{"compound": "tetragonal Fe2IrPd", "space_group": "No. 123", "system": "+1.6% biaxial strain parallel to (001), zero out-of-plane strain", "method": "GGA-PBE", "max. atomic spin moment ms [μB]": 2.946, "average in-plane normal stress (+ tensile, − compressive) [GPa]": 6.061}
{"compound": "wurtzite GaN", "system": "uniaxial strain ε = +1.5% along [11-20]", "method": "RPBE", "remark": "without LO-TO splitting", "top zone-centre optical mode [1/cm]": 635, "expt.": "unstrained GaN (P63mc): highest zone-centre phonon = 692 cm⁻¹ (300 K, inelastic x-ray scattering)"}